compound, symmetry, case, method, remark, result, experiment
LiBSe₂, Cm, at a pressure of 5 GPa, PET-OMat-S (machine-learned potential), -, volume 17.3 Å³ per atom, -
Al3Sn, P63/mmc, -, DFT (PBE), -, density of states within about 0.2 eV of the Fermi level 0.514 states/eV per atom, -
MnPtTe₂, Pmma, "+2% [100] uniaxial strain, lateral dimensions fixed", DFT (PBEsol), -, magnetic moment 0.84 μB per atom, -
CaMg₂As₂, P3̄m1, (0001) plane strained biaxially by +1.6%, PET-OMat-S+D3(BJ) (machine-learned potential), -, volume 23.1 Å³ per atom, unstrained CaMg2As2 (P-3m1): volume 23.26 Å³/atom (diffraction)
TaSSe, P63mc, -, DFT (LDA), -, density of states within about 0.2 eV of the Fermi level 0.810 states/eV per atom, -
EuSrVO₄, I4mm, -, PET-OMat-S (machine-learned potential), -, volume 13.6 Å³ per atom, -
Ga3AsSb2, P3m1, -, PET-MAD-S 1.6 (machine-learned potential), -, formation energy -0.28 eV per atom, -
GaInSb₂, P3m1, -, DFT (PBEsol), -, bulk modulus 46 GPa, -
CuAlO₂, P3m1, -, MACE-MPA-0 (machine-learned potential), -, elastic constant C44 24.49 GPa; Poisson's ratio (Hill average) 0.327; longitudinal speed of sound in a polycrystal 5.638 km/s; transverse speed of sound in a polycrystal 2.858 km/s; elastic Debye temperature 420.3 K, -
NbWSSe₃, P3m1, -, LAK, doubtful: it includes the strain energy of another functional's geometry, formation energy -0.71 eV per atom, -
MoWS₄, -, "free-standing 2D crystal, uniaxially strained in-plane by +4.5%, normal to a shortest lattice vector", LAK, -, ionization energy 5.95 eV, -
CdZn₂Al₂O₆, R3m, -, DFT (PBE), -, density 5.182 g/cm³; mean distance to the nearest neighbour 1.965 Å; lattice constant a 3.173 Å; lattice constant c 43.35 Å; mean distance from the Al site to its first shell of neighbours 1.966 Å, -